CdAu5 (space group F-43m)
functional: PET-OMat-S (machine-learned potential)
ΔE_f: 0.00 eV/atom

Zr2Si (space group I4/mcm)
functional: PBEsol
ΔE_f: -0.85 eV/atom
lab value: formation enthalpy = -210 kJ/mol, or -0.724 eV/atom (298 K)

BGaInP₃ (space group Imm2)
functional: PBEsol
ΔE_f: -0.07 eV/atom

GeSSeSn (space group R3m)
functional: PET-OMAD-S (machine-learned potential)
ΔE_f: -0.35 eV/atom

SiC (space group Imm2)
functional: r2SCAN
ΔE_f: 0.17 eV/atom
lab value: SiC (3C, F-43m): formation enthalpy = -62.7 kJ/mol (298 K)

Mo₂W (space group I4/mmm)
functional: PET-OMAD-S (machine-learned potential)
ΔE_f: 0.00 eV/atom

delafossite CuGaO2 (space group R-3m)
functional: vdW-DF-cx
ΔE_f: -1.42 eV/atom

CsCl-type MoTa
functional: r2SCAN
ΔE_f: -0.20 eV/atom

As₄B₃Ga (space group P-43m)
functional: LDA
ΔE_f: 0.08 eV/atom

AlGa₂NP₂ (space group I-4m2)
functional: LDA
ΔE_f: -0.43 eV/atom

CHfNTi (space group P4/mmm)
functional: PBE
ΔE_f: -1.36 eV/atom

rutile O₂Sn, started as Pnnm
functional: PBEsol
ΔE_f: -1.75 eV/atom
lab value: formation enthalpy = -577.6 kJ/mol (tetragonal, 298.15 K)

K4Br3F (space group Pm-3m)
functional: LDA
ΔE_f: -2.12 eV/atom

Hg4Te3S (space group P-43m)
functional: PET-OMAD-S (machine-learned potential)
ΔE_f: -0.13 eV/atom

CsCl-type IrGa (space group Pm-3m)
functional: PBEsol
ΔE_f: -0.41 eV/atom
lab value: formation enthalpy = -86.6 kJ/mol, or -0.4488 eV/atom (298 K, direct synthesis calorimetry)

AlIn₂N₃ (space group P-3m1)
functional: LDA
ΔE_f: -0.44 eV/atom